We ran PBE0@PBE on the (110) surface of HfO₄Sn [#141] (slab thickness = 9.6 Å) and found that its IP is 8.83 eV. When a (001) surface slab of magnesium oxide (about 8 Å thick, with nickel in place of the outermost magnesium) is calculated with r2SCAN, the average nearest-neighbor distance ⟨d_NN⟩ is 2.061 Å, the thickness excluding van der Waals radii is 6.264 Å and the d_NN between a substituted site and the rest of the film is 2.067 Å. When an atomically thin sheet of Sb₂SnTe₄ [#166] (1 ML) is calculated with rev-vdW-DF2, the IP is 5.09 eV. When the (11-20) surface of ScV2N2Br [P-6m2] (4.7 Å film) is calculated with PBE, the theoretical band gap E_g is 0.00 eV. When ordered Li₄Au₂GaAs₀.₅P₀.₅ [#6] is calculated with PET-OMat-S (machine-learned potential), the volume is 15.1 Å³ per atom. We ran r2SCAN on the (010) surface of barium pernitride [#15] (slab thickness = 8.7 Å) and found that its average nearest-neighbor distance ⟨d_NN⟩ is 1.702 Å, its height difference between the highest and lowest nuclei in the film is 7.397 Å and its min. internuclear distance is 1.196 Å. When an atomically thin sheet of MnP₂S₂Se₄Sn is calculated with LDA (remark: doubtful: the cell and its end members may not have kept one structure), the E_mix (reference: MnP₂SnS₆ and MnP₂SnSe₆ sheets of the same type) is 1.354 meV/atom. When Hg2SSe [P3m1] is calculated with SevenNet-l3i5 (machine-learned potential), the Voigt–Reuss–Hill shear modulus is 12.29 GPa, the Young's modulus (Voigt–Reuss–Hill average) is 33.79 GPa, the C11 is 62.16 GPa, the C12 is 39.78 GPa, the C13 is 32.78 GPa and the C33 is 70.91 GPa. When the (010) surface of GaLi₂ [#63] (slab thickness = 14.0 Å) is calculated with PET-OMAD-S (machine-learned potential), the surface energy is 1.21 J/m2. When the (010) surface of CN₂NbTa₂ [#38] (slab thickness = 18.5 Å) is calculated with PBEsol (remark: doubtful: it includes the strain energy of another functional's geometry), the surface energy is 3.56 J/m2. When the (112̄0) surface of CrMnTe₂ [#164] (slab thickness = 8.2 Å) is calculated with LDA, the work function φ is 4.36 eV. We ran r2SCAN+rVV10 on an atomically thin sheet of BiSbTe₃ [#12] (1 ML) (remark: doubtful: it includes the strain energy of another functional's geometry) and found that its formation energy per atom is -0.14 eV atom⁻¹. When GeS (Pnma) is measured, the band gap is 1.56 eV (orthorhombic layered alpha-GeS, 300 K, optical absorption). We ran HSE06@PBE on orthorhombic germanium monosulfide and found that its theoretical band gap E_g is 1.66 eV. We ran PBE+D3(BJ) on the (100) surface of GaIn₂P₃ [#44] (slab thickness = 4.0 Å) and found that its IP is 5.24 eV. We ran PBEsol on ordered Cd₀.₇₅Hg₀.₂₅Te [#215] and found that its Voigt–Reuss–Hill shear modulus is 13.86 GPa, its Young's modulus (Voigt–Reuss–Hill average) is 37.42 GPa, its ΔE_mix vs. F4̄3m CdTe and F4̄3m HgTe is 3.374 meV/atom, its Hill-averaged Poisson ratio is 0.350, its longitudinal sound velocity v_l (polycrystalline) is 3.076 km s⁻¹ and its aggregate shear-wave velocity V_S is 1.478 km s⁻¹. We ran PBE on the (101) surface of Sr-122 [#139] (slab thickness = 11.1 Å) (remark: doubtful: it includes the strain energy of another functional's geometry) and found that its surface energy is 1.24 J/m2. When silver tetrachloroaluminate [#12] is calculated with PBE+D3(BJ), the mean interlayer d-spacing is 5.669 Å. When C₂NTa₆ [#149] is calculated with PBE, the electronic DOS in a window of about ±0.4 eV centered on the Fermi energy is 0.332 states/eV per atom. When an atomically thin sheet of ordered GaTe₀.₅Se₀.₂₅S₀.₂₅ [#6] (2-layer-thick film) is calculated with PBE+D3(BJ), the average nearest-neighbor distance ⟨d_NN⟩ is 2.474 Å, the thickness excluding van der Waals radii is 13.26 Å and the mean interlayer d-spacing is 8.133 Å. When an atomically thin sheet of HfSSe is calculated with PBEsol (remark: doubtful), the IP is 6.56 eV. When the (112̄0) surface of copper indium oxide [#160] (slab thickness = 7.0 Å) is calculated with PBEsol, the IP is 4.67 eV. We ran AM05 on InNi₂Sb [#31] and found that its volume is 16.1 Å³ per atom. When ordered Cd₀.₂₅Hg₀.₂₅Mg₀.₁₂₅Zn₀.₃₇₅Se [#8] is calculated with r2SCAN (remark: doubtful: it includes the strain energy of another functional's geometry), the ΔE_mix vs. Pmm2 CdHgZn₂Se₄ and Pmm2 CdHgMg₂Se₄ is 1.805 meV/atom. We ran MACE-MPA-0 (machine-learned potential) on the (112̄0) surface of ordered Mg₀.₅Zn₀.₅O [#156] (slab thickness = 6.6 Å) and found that its surface energy is 1.13 J/m2.